Calculations on 2H-WS<sub>2</sub> (P6<sub>3</sub>/mmc, #194) (sheared by +3.6% between the [11-20] and [1-100] axes) with r²SCAN+rVV10 yield a calculated minimum direct energy gap of 2.015 eV. Experimentally, WS2 (P63/mmc) has a smallest direct gap of 1.97 eV (roughly, as the A exciton's energy, at an unstated temperature, by spectroscopic ellipsometry, on exfoliated multilayer flakes).